{"formula": "monoclinic RbTlCdSe2", "sg": "#12", "case": "P incorporated on the Se sublattice (3-fold site), site fraction 1/12", "xc": "PBEsol", "net spin moment of the cell [μB]": 1, "largest spin moment on one atom [μB]": 0.290}
{"formula": "tetragonal W2MoGe2Si4", "sg": "#107", "xc": "SevenNet-l3i5 (machine-learned potential)", "shear modulus (Hill average) [GPa]": 90.94, "Young's modulus (Hill average) [GPa]": 238.9, "elastic constant C11 [GPa]": 285.2, "elastic constant C12 [GPa]": 216.4, "elastic constant C13 [GPa]": 110.7, "elastic constant C33 [GPa]": 485.1}
{"formula": "tetragonal CdSnWO6", "sg": "#102", "case": "neutral Cd vacancy, supercell of 36 atoms", "xc": "HISS", "remark": "doubtful: the moment doesn't fit the electron count, so bands are partly filled on this k-mesh", "computed widest gap near the Fermi level [eV]": 2.624, "computed gap between filled and empty levels [eV]": 0.000, "net spin moment of the cell [μB]": 1, "largest spin moment on one atom [μB]": 0.523}
{"formula": "6H-BaFeO3", "sg": "P63/mmc", "case": "Rh substituting for Fe (site 1 of 2), 1 in 6", "xc": "LDA", "density of states within about 0.4 eV of the Fermi level [states/eV per atom]": 0.356, "spin polarisation near the Fermi level [%]": -30.26, "net spin moment of the cell [μB]": 17.42, "largest spin moment on one atom [μB]": 3.531}
{"formula": "monoclinic AsS2", "sg": "#4", "case": "Ge incorporated on the S sublattice (site 1 of 8), site fraction 1/16", "xc": "r2SCAN+D3(BJ)", "substitution energy [eV]": 1.9}
{"formula": "orthorhombic NbRuCoNi", "sg": "#47", "case": "neutral Nb vacancy, supercell of 32 atoms", "xc": "r2SCAN", "density of states within about 0.4 eV of the Fermi level [states/eV per atom]": 0.742, "spin polarisation near the Fermi level [%]": -31.67, "net spin moment of the cell [μB]": 14.98, "largest spin moment on one atom [μB]": 1.568}
{"formula": "orthorhombic MgAgO2", "sg": "#65", "xc": "HSE06", "remark": "doubtful", "computed band gap [eV]": 0.4}
{"formula": "ST12 Si", "experiment": "Si (Fd-3m): volume 20.02 Å³/atom (298 K, diffraction)", "xc": "GFN1-xTB (tight binding)", "volume [Å³ per atom]": 20}